Calculated properties

MnO2 (space group P4_2nm, tetragonal) by PBE → directional harmonic mean hole mass ⟨1/mh*⟩⁻¹ 2.109 m0, highest spin magnetic moment among all atomic sites 2.514 μB; vs experiment: MnO2 (rutile, P42/mnm): ordered moment 2.34 μB (for Mn, neutron scattering)
ZrSiC2 (space group P3m1, trigonal) by r2SCAN (remark: doubtful) → directional harmonic mean hole mass ⟨1/mh*⟩⁻¹ 1.182 m0
RuO4 (space group C2/c, monoclinic) by r2SCAN+D3(BJ) (remark: doubtful) → directional harmonic mean hole mass ⟨1/mh*⟩⁻¹ 4.439 m0
Li5TaO5 (space group C2/m) by PBE (remark: doubtful) → directional harmonic mean hole mass ⟨1/mh*⟩⁻¹ 1.836 m0